First-principles data

triclinic PbCd2S2Se in P1; r2SCAN meta-GGA; volume 24 Å³/atom
tetragonal NiPdSi in P4/nmm; r2SCAN meta-GGA; volume 13 Å³/atom
tetragonal VAsO5 in P4/nmm; rVV10; volume 13 Å³/atom; vs expt.: VAsO5 (P21/c): volume 11.92 Å³/atom (298 K, diffraction)
tetragonal In3PtLa in I4mm, ε_biax = +2% in the (001) plane; r2SCAN meta-GGA; volume 25 Å³/atom